Q: What does revPBE give for nickel?
A: The elastic constant C12 is 143.4 GPa, the elastic constant C44 is 119.8 GPa, the largest spin moment on one atom is 0.677 μB, the Poisson's ratio (Hill average) is 0.290, the longitudinal speed of sound in a polycrystal is 5.830 km/s and the transverse speed of sound in a polycrystal is 3.169 km/s.
As measured, Ni (Fm-3m) has a C12 of 147.3 GPa (fcc), a C44 of 131.7 GPa (0 K), an ordered moment of 0.6 μB (fcc, for Ni, 0 K, neutron diffraction), a Poisson's ratio of 0.31 (fcc, 298 K), a longitudinal speed of sound of 5.81 km/s (298 K) and a transverse speed of sound of 3080 m/s, or 3.08 km/s (fcc).